Simulation summary

NaLaHf2O6 in I-42m by GGA-PBE -> formation enthalpy -3.25 eV per atom
trigonal Ga8Te2Se3S3 in P3m1 by PET-OMat-S+D3(BJ) (machine-learned potential) -> formation enthalpy -0.51 eV per atom
monoclinic HgMg5S4Se2 in Cm by r²SCAN -> formation enthalpy -1.37 eV per atom
trigonal Ba3Zr2SnO9 in P-3m1 by MACE-MPA-0 (machine-learned potential) -> formation enthalpy -3.04 eV per atom
orthorhombic Ga3AlP4 in Amm2 by LDA -> formation enthalpy -0.48 eV per atom
orthorhombic Pt2CoNiCu4Al8 in Fmm2 by revPBE -> formation enthalpy -0.51 eV per atom
monoclinic MoTe2 by LDA (remark: doubtful: it includes the strain energy of another functional's geometry) -> formation enthalpy -0.22 eV per atom [expt.: formation enthalpy = -84 kJ/mol (powder, 298.15 K, quoted from O'Hare and Hope)]
triclinic Hg2Mg3Zn3S4Se4 in P1 by PET-OMat-S+D3(BJ) (machine-learned potential) -> formation enthalpy -0.82 eV per atom